| crystal | symmetry | case | measured | method | remark | theoretical bandgap [eV] |
|---|---|---|---|---|---|---|
| As<sub>2</sub>BaMn<sub>2</sub> | I4/mmm | - | band gap 0.86 eV (single crystal, infrared transmission) | HSE06 | - | 1.06 |
| alpha-MnS | - | - | - | r2SCAN0 | - | 4.22 |
| Bi<sub>4</sub>Ge<sub>3</sub>O<sub>12</sub> | I-43d | - | band gap 4.1 eV (eulytite, 298 K, approximate value) | MS2 | - | 3.77 |
| Ba<sub>3</sub>Dy<sub>2</sub>P<sub>4</sub>S<sub>16</sub> | Pbcn | - | - | PBEsol | 4f levels left out | 2.25 |
| kamiokite (Fe<sub>2</sub>Mo<sub>3</sub>O<sub>8</sub>) | - | - | band gap 1.08 eV (300 K, ellipsometry) | HSE06+D3 | D3 may have made this false | 2.01 |
| EuSe<sub>2</sub> | I4/mcm | - | - | revPBE+D3 | - | 0.00 |
| AgCl<sub>6</sub>Cs<sub>2</sub>In double perovskite | Fm-3m | - | - | HSE06+D3 | - | 2.47 |
| olivine-type Cd<sub>2</sub>GeO<sub>4</sub> | - | structure from r2SCAN relaxation | band gap 3.15 eV (indirect) | r2SCAN0 | - | 3.88 |
| ceria (CeO<sub>2</sub>) | - | - | band gap 3.2 eV (fluorite, single crystal, UV-visible absorption) | LAK | - | 2.15 |
| Ba2GdInTe5 | Cmc21 | - | - | r2SCAN0 | - | 2.34 |
| TaCl5 | C2/m | - | - | HSE06, corrected for spin-orbit coupling | - | 4.09 |
| orthorhombic GeS | - | lattice parameters and atomic positions from r2SCAN+rVV10 | band gap 1.8 eV (300 K) | an optimally tuned hybrid with spin-orbit coupling | - | 1.72 |
| Ba<sub>2</sub>InTe<sub>5</sub>Y | Cmc2<sub>1</sub> | - | band gap 1.36 eV (powder, diffuse reflectance) | HSE06 | - | 1.47 |
| β-MgMoO<sub>4</sub> | C2/m | - | optical gap 4.97 eV (the energy at which the edge's Urbach tails converge, from 100 to 500 K, by optical absorption, on a single crystal) | r²SCAN | - | 4.11 |
| tetragonal EuO<sub>4</sub>V | I4<sub>1</sub>/amd | - | - | r2SCANh | - | 2.28 |
| zinc-blende BP | - | - | band gap 2.1 eV (zincblende, 300 K) | AM05 | - | 1.13 |
| CuMnO<sub>2</sub> | C2/m | r2SCAN+U relaxed structure | - | CAM-B3LYP | - | 5.06 |
| Ba<sub>4</sub>O<sub>10</sub>Ru<sub>3</sub> | Cmce | - | - | optB88-vdW | - | 0.11 |
| B1 FRb | - | structure from r2SCAN relaxation | band gap 10.0 eV (cubic NaCl) | PBEsol-1/2 | - | 9.03 |
| gamma-CuI | F-43m | lattice parameters and atomic positions from r2SCAN+rVV10 | band gap 3.0 eV | HSE06, changed by as much as spin-orbit coupling changes the semilocal one | - | 2.57 |
| mullite-type BiMn<sub>2</sub>O<sub>5</sub> | - | - | band gap 1.2 eV (approximate value) | rVV10 | - | 0.75 |
| ZrCl4 | P2/c | - | - | r2SCAN-L | - | 3.78 |
| zinc-blende CdTe | F-43m | - | band gap 1.4 eV (298 K, direct) | PBE | - | 0.58 |
| monoclinic CrO<sub>4</sub>Sr | - | - | band gap 2.45 eV (monazite-type, optical absorption) | BLYP | - | 2.68 |